Computed values

[PBEsol] monoclinic ordered Sn0.5Ge2.5N4 (space group Pm, #6), V_Ge× defect (site 1 of 5), supercell of 28 atoms (remark: doubtful): maximum site-projected spin moment = 0.675 μB
[r2SCAN] monoclinic sodium nickel oxide: maximum site-projected spin moment = 0.847 μB [experimental value: ordered moment 1 μB (monoclinic Jahn-Teller distorted layered structure, powder, for Ni, neutron diffraction)]